Computed values

| formula | space group | system | functional | mean atomic volume [Å³ per atom] | experimental value |
|---|---|---|---|---|---|
| vanadium pentafluoride | #85 | 6 GPa | r2SCAN+D3(BJ) | 10.8 | VF5 (Pnma) at ambient pressure: volume = 14.16 Å³/atom (diffraction) |